First-principles data

[HSE06] SrMg2Ag9 (C2/m), Cd substituting for Ag (site 1 of 3), 1 in 27 (remark: doubtful: it includes the strain energy of another functional's geometry): substitution energy = -0.11 eV
[PBEsol+DMFT] GdCrO4, (110)-oriented film, ~10 Å thick, outermost O replaced by Se: largest long-lived d-shell local moment in the paramagnetic state = 1.769 μ_B, max. d-shell μ_inst = 2.208 μ_B
[BEEF-vdW] hexagonal La3RhNi2Sn3 (P-62m): DOS near EF (about ±0.2 eV) = 0.460 states/eV per atom
[GAM] tetragonal SrB2C2 (I4/mcm): Voigt–Reuss–Hill shear modulus = 92.35 GPa, VRH Young's modulus = 223.7 GPa, stiffness matrix element C11 = 381.2 GPa, stiffness matrix element C12 = 180.5 GPa, stiffness matrix element C13 = 16.40 GPa
[HSE06] orthorhombic WRhPt (Imm2), (100) surface, 6.8 Å thin film (remark: doubtful: it includes the strain energy of another functional's geometry): surface energy γ = 2.89 J m⁻²
[HSE06] tetragonal Zr5RuCo4 (P4/mmm), (110) surface, 9.0 Å thin film: DOS near EF (about ±0.2 eV) = 0.514 states/eV per atom, spin polarization around the Fermi energy = 7.14 %, maximum atom-resolved spin moment = 1.763 μ_B
[PBEsol] tetragonal MnV2O4 (I41/amd), substitutional Pb on the vanadium site (Pb_V), 1 out of 8 (remark: not the ground state; doubtful: the cell isn't fully relaxed): substitution energy = 3.40 eV
[LDA] GaAl5P2As4 (P3m1), neutral Al-on-P antisite (next to 4 Al), 48-atom cell (remark: doubtful): net spin magnetisation per cell = 0.213 μ_B, maximum atom-resolved spin moment = 0.073 μ_B
[PBEsol] rhombohedral Ir4Sb4SeS3 (R3): cell volume per atom = 18.6 Å^3/atom
[rVV10] tetragonal MnCoSe2 (P-4m2), two-dimensional structure, 4-layer slab (remark: doubtful): cleaving energy = 0.48 J m⁻²
[r2SCAN] cubic TiCr2 (Fd-3m): DOS near EF (about ±0.4 eV) = 0.595 states/eV per atom
[HSE06] trigonal W2TiSiC4 (P3m1), substitutional Ge on the C site (Ge_C) (next to 4 W), 1 out of 16 (remark: doubtful: the average over energy may be far from the value at the Fermi level itself, and can even change the other way): DOS near EF (about ±0.4 eV) = 0.348 states/eV per atom
[r2SCAN+rVV10] monoclinic ordered Mn2Ga0.5Al2.5 (C2/m), (100) surface, 11.8 Å thin film: magnetization M = 1.29 μB/atom
[rMS-RPBEl] CsCl-type GdAl, (110) surface, 5.1 Å thin film (remark: doubtful: it includes the strain energy of another functional's geometry): surface energy γ = 0.92 J m⁻²
[PBEsol] rhombohedral BaCuZn2 (R-3m): enthalpy of formation = -0.14 eV per atom
[PET-OMat-S (machine-learned potential)] tetragonal Cr2Co (I4/mmm), substitutional Rh on the Co site (Rh_Co), 1 out of 9: substitution energy = 0.15 eV
[r2SCAN+D3(BJ)-ATM] orthorhombic ZrSSe (Pmn21), two-dimensional structure, 1-layer-thick film: electron affinity = 5.18 eV
[TASK] orthorhombic Ba2WO5 (Pnma), substitutional Ca on the Ba site (Ca_Ba) (site 1 of 2), 1 out of 8: calculated largest gap near EF = 3.595 eV, calculated HOMO-LUMO energy gap ΔEHL = 3.595 eV [measured: undoped Ba2WO5 (Pnma): band gap = 3.9 eV (powder, UV-vis diffuse reflectance)]
[PBEsol] tetragonal USbS (P4/nmm), (100) surface, 10.0 Å thin film: surface energy γ = 0.78 J m⁻²
[r2SCAN+D3(BJ)-ATM] orthorhombic ordered In0.875Al0.125As (Pmm2), substitutional Si on the As site (Si_As) (site 5 of 6), x_Si = 12.5%: calculated HOMO-LUMO energy gap ΔEHL = 0.000 eV
[PET-OMAD-S+D3(BJ) (machine-learned potential)] orthorhombic In6Al2Sb5PAs2 (Imm2): Voigt–Reuss–Hill shear modulus = 21.75 GPa, VRH Young's modulus = 57.37 GPa, Γ-point frequency of the computational cell's topmost phonon branch = 365.2 cm⁻¹, mixing energy relative to In3AlP3As and In3AlSb3As in the Amm2 structure = 13.17 meV per atom, Poisson's ratio (Voigt–Reuss–Hill average) = 0.319, empirical Vickers hardness estimate = 3.284 GPa
[r2SCAN] tetragonal YHf4Ru5 (P4/mmm), (101) surface, 12.7 Å thin film: E_vac − EF = 3.57 eV
[PBEsol] hexagonal Ti3Ir2Ga3 (P-62m), neutral Ga-on-Ti antisite (Ga_Ti), vs. pure elements, 24 atoms/cell: formation enthalpy = 1.21 eV
[r2SCAN+SOC] Pt3TeS2Se3, sheet (remark: doubtful): valence band maximum below the vacuum level = 5.53 eV
[PBEsol] tetragonal Rb2TiCl4Br2 (I4/mmm), (101) surface, 11.7 Å thin film: valence band maximum below the vacuum level = 6.36 eV
[PET-OMat-S (machine-learned potential)] cubic Sc8MgZn3Ga4 (Pm-3m): Voigt–Reuss–Hill shear modulus = 37.33 GPa, VRH Young's modulus = 95.71 GPa, Γ-point frequency of the computational cell's topmost phonon branch = 306.7 cm⁻¹, mixing energy relative to Sc2ZnGa and Sc2MgGa in the Fm-3m structure = -0.101 meV per atom, Poisson's ratio (Voigt–Reuss–Hill average) = 0.282
[HSE06] orthorhombic Sr3In2Sn2 (Immm), substitutional Zn on the Sn site (Zn_Sn), 1 out of 10: DOS near EF (about ±0.4 eV) = 0.296 states/eV per atom
[r2SCAN+SOC] rhombohedral La2YSc (R3m), (11-20) surface, 3.5 Å thin film: calculated VBM–CBM gap = 0.00 eV
[r2SCAN] monoclinic YPd4P2 (C2/m), substitutional Ag on the Pd site (Ag_Pd) (site 2 of 2), 1 out of 16: cell parameter a = 4.116 Å, lattice constant b = 13.25 Å, unit-cell parameter c = 4.127 Å, average bond length at the dopant site (2 nearest neighbors) = 2.536 Å, ΔV_atom/V_atom = 0.682 %
[HSE06] monoclinic K2NaGaI4 (P2/m), neutral Ga-on-I antisite (Ga_I) (next to 2 Ga, 3 K and 1 Na), simulation box of 32 atoms: calculated largest gap near EF = 1.558 eV, calculated HOMO-LUMO energy gap ΔEHL = 0.766 eV, net spin magnetisation per cell = 2 μ_B, maximum atom-resolved spin moment = 0.476 μ_B
[r2SCAN] orthorhombic Ag2HgSnSe2Te2 (Fmm2), substitutional Bi on the Hg site (Bi_Hg), 1 out of 4: cell parameter a = 9.059 Å, lattice constant b = 9.036 Å, unit-cell parameter c = 12.32 Å, average bond length at the dopant site (4 nearest neighbors) = 2.941 Å, ΔV_atom/V_atom = 1.509 %
[HSE06] monoclinic ordered Si0.5Ge0.4Sn0.1 (C2), substitutional Sb on the Sn site (Sb_Sn), x_Sb = 25% (remark: doubtful: the k-mesh, or the interpolation on it, may be too coarse): calculated largest gap near EF = 0.874 eV